DFT results

- barium trisulfide (BaS₃) (Cmcm): DFT (PBEsol) average volume per atom 28.9 Å³ per atom [lab value: BaS3 (P21212): volume 24.16 Å³/atom (diffraction)]